Computed values

We ran HSE06 hybrid DFT on CdCN2 (space group I-42d) (-0.75% biaxial strain in the (100) plane) and found that its computed bandgap is 3.81 eV.

We ran DFT (PBEsol) on Hg6MgTe7 (space group R3m) (under uniaxial strain of +1.6% in the [0001] direction) and found that its computed bandgap is 0.00 eV.

Experimentally, Ge0.75Sn0.25S (Pnma) has a band gap of 1.4 eV (nanostructure, diffuse reflectance). We ran HSE06 hybrid DFT on SnGe3S4 (space group Pm) (on the lattice of SnGe3Se4) and found that its computed bandgap is 1.90 eV.

We ran DFT-LDA on Al5Cu (space group P4/mmm) (remark: doubtful) and found that its N(E) within ~0.2 eV of EF is 0.332 states/eV per atom.

We ran DFT-LDA on HfRuI6 (space group P-31m) (+1.5% biaxial strain in the (0001) plane, other dimensions held) and found that its total energy per atom referenced to zero strain is 1.464 meV/atom and its average in-plane stress (tensile positive) is 0.433 GPa.

When As2S3Sb2Te3 (space group R-3m) is calculated with r²SCAN+D3(BJ), the V/N is 25.6 A^3/atom.

When MgYNO (space group Pmc21) is calculated with DFT-LDA, the formation energy is -2.39 eV/atom.

We ran r²SCAN+rVV10+SOC on Pb3CdTe4 (space group Pmmm) and found that its V/N is 32.4 A^3/atom.

As measured, PbS (Fm-3m) at ambient pressure has a highest zone-centre phonon of 65.04 cm⁻¹ (300 K, zone-centre TO phonon). We ran DFT-LDA on PbS (space group P21/m) (6 GPa) (remark: without LO-TO splitting) and found that its ω_max(Γ) is 278 cm-1.

We ran AM05 on Ag2GaGeSr (space group I4mm) and found that its computed bandgap is 0.00 eV.

When AgPdSc (space group I4mm) is calculated with r2SCAN meta-GGA, the resistivity ρ at 300 K is 15.2 μΩ cm.

We ran r2SCAN meta-GGA on InLuYZn (space group I-4m2) and found that its V/N is 23.7 A^3/atom.